PET-OMat-S (machine-learned potential) predicts that Pt4AuCu in P4/mmm has a lowest optical phonon at the zone centre (negative if imaginary) of 43.89 cm⁻¹. rev-vdW-DF2 gives the (010) surface of FrSeO2F in P21/m (16.5 Å film) a calculated smallest direct gap of 3.654 eV. DFT (r2SCAN) gives a neutral Sn vacancy in BaCaSn2O6 in Pmn21 (40-atom cell) a mean outward shift of the defect site's first shell of neighbours of 0.174 Å and a largest shift of a host atom of 0.402 Å. MACE-MPA-0+D3(BJ) (machine-learned potential) gives Zn₂Al₃GaSe₈ in #166 a shear modulus (Hill average) of 32.23 GPa, a Young's modulus (Hill average) of 85.18 GPa, a highest zone-centre vibration of the computed cell of 364.5 cm⁻¹, an energy of mixing from ZnGa2Se4 and ZnAl2Se4 in the Fd-3m structure of -1.277 meV/atom, a Poisson's ratio (Hill average) of 0.321 and a longitudinal speed of sound in a polycrystal of 4.876 km/s. r2SCAN+rVV10 gives the (110) facet of NiCu₄Al₅ in #123 (8.3 Å thick film) a density of states within about 0.2 eV of the Fermi level of 0.272 states/eV per atom. WC gives a two-dimensional structure of RhSbSe₄ an electron affinity of 4.8 eV. Experimentally, WSe2 (P63/mmc) has a volume of 20.15 Å³/atom (diffraction). rev-vdW-DF2 predicts that 3R-WSe2 in R3m has a volume of 21 Å³ per atom. r2SCAN+D3(BJ) gives a two-dimensional structure of VTeI in #11 (thickness of 2 layers) a largest spin moment on one atom of 2.138 μB. hybrid DFT (HSE06) predicts that the (110) facet of Rh₂NiAl₃ in #123 (4.2 Å thick film) has a density of states within about 0.2 eV of the Fermi level of 0.468 states/eV per atom. DFT (r2SCAN) predicts that neutral Ga on the Si site (site 3 of 3) in Sr₂Pt₃GaSi₄ in #115 (30-site supercell) has a mean outward shift of the defect site's first shell of neighbours of 0.153 Å and a largest shift of a host atom of 0.268 Å. DFT (r2SCAN) gives Y₃InS in #63 a lattice constant a of 3.966 Å, a lattice constant b of 12.95 Å and a lattice constant c of 10.30 Å. DFT (LDA) predicts that the (110) facet of Bi₂Pd in #225 (9.5 Å thick film) (remark: doubtful: it includes the strain energy of another functional's geometry) has a surface energy of 0.8 J/m². AM05+U predicts that V8O19Br in Cm has a largest spin moment on one atom of 0.890 μB. DFT (PBEsol) predicts that the (001) surface of Au4Al in P213 (3.5 Å film) (remark: doubtful) has a work function of 4.9 eV. DFT (PBEsol) predicts that neutral vanadium on the Fe site in V₂MoFe in #123 (32-site supercell) has a density of states within about 0.4 eV of the Fermi level of 0.770 states/eV per atom. DFT (r2SCAN) gives a two-dimensional structure of MgV₂Cl₆ in #12 (thickness of 2 layers) (remark: not the ground state) an ionization potential of 5.3 eV. HISS predicts that a two-dimensional structure of CoSb₂O₃Br₂ in #2 (thickness 1 layer) (remark: not the ground state) has a net moment of 0.4 μB per atom. hybrid DFT (HSE06) predicts that a substitutional P impurity at the S site (site 1 of 4) in Li₂CoGeS₄ in #7 (1 in every 16 substituted) has a lattice constant a of 6.284 Å, a lattice constant b of 6.540 Å, a lattice constant c of 10.07 Å, a mean distance from the doped site to its 4 nearest neighbours of 2.432 Å and a change in volume per atom of 0.661 %. DFT (PBEsol) predicts that the (100) facet of SrAuGa₂Sn in #44 (4.4 Å thick film) (remark: doubtful) has a density of states within about 0.2 eV of the Fermi level of 0.474 states/eV per atom. DFT (PBEsol) gives Fe₃CuSb₄Te₄ in #6 (remark: not the ground state) a volume of 27 Å³ per atom. rMS-RPBEl gives a substitutional N impurity at the C site (site 6 of 7) in Hf₃Ta₄C₇ in #8 (1 in every 21 substituted) a density of states within about 0.4 eV of the Fermi level of 0.262 states/eV per atom. hybrid DFT (HSE06) gives a neutral vacancy on the Y sublattice in Y₃CuAl₃Ge₂ in #157 (27 atoms per supercell, pure elements as reference) (remark: doubtful: it includes the strain energy of another functional's geometry) a defect formation energy of 3.3 eV. r2SCAN+SOC gives the (010) facet of V₃WRu₂ in #65 (19.1 Å thick film) a surface energy of 3.1 J/m². DFT (PBEsol) predicts that AgCu₂BiF₈ in #82 has a largest spin moment on one atom of 0.662 μB. DFT (r2SCAN) gives a substitutional Hf impurity at the Zr site in ZrPt₆Sn in #123 (1 in every 4 substituted) a lattice constant a of 4.017 Å, a lattice constant c of 8.071 Å, a mean distance from the doped site to its 12 nearest neighbours of 2.823 Å and a change in volume per atom of -0.143 %. DFT (PBEsol) predicts that the (110) facet of BaSrTe₂ in #123 (10.2 Å thick film) has a surface energy of 0.3 J/m². hybrid DFT (HSE06) predicts that the (001) facet of V₂TiO₅ in #63 (9.7 Å thick film) (remark: doubtful: the result may have an error that comes from the set-up or the analysis) has a largest spin moment on one atom of 1.629 μB. AM05 gives a substitutional Li impurity at the Pd site (site 2 of 3) in Zr₃Pd₄ in #148 (1 in every 16 substituted) (remark: doubtful: it includes the strain energy of another functional's geometry) a substitution energy of 1.2 eV. DFT (r2SCAN) gives a substitutional Au impurity at the Cu site in Co₄Cu in #187 (Au doping level: 16.7%) a density of states within about 0.4 eV of the Fermi level of 0.786 states/eV per atom, a spin polarisation near the Fermi level of -66.47 %, a net spin moment of the cell of 43.41 μB and a largest spin moment on one atom of 1.928 μB. DFT (PBEsol) predicts that the (001) surface of MnTiF6 in Fm-3m (7.9 Å film) has an electron affinity of 5.2 eV. PET-OMAD-S (machine-learned potential) predicts that MgCd5Zn6S9Se3 in Cm (close pair) has an interaction energy of the pair (negative for attraction) of 0.017 eV. TM gives a substitutional Ge impurity at the Ga site in Ti₆ZnGa in #200 (1 in every 4 substituted) a density of states within about 0.4 eV of the Fermi level of 1.202 states/eV per atom.